formula & space group & functional & remark & V/N [Å^3/atom] & observed \\
\hline
B2 HfRu & Pm-3m & r2SCAN & doubtful & 16.8 & volume 16.77 Å³/atom (diffraction) \\
Ga5InNi4 & Cm & PET-OMat-S (machine-learned potential) & - & 14.8 & - \\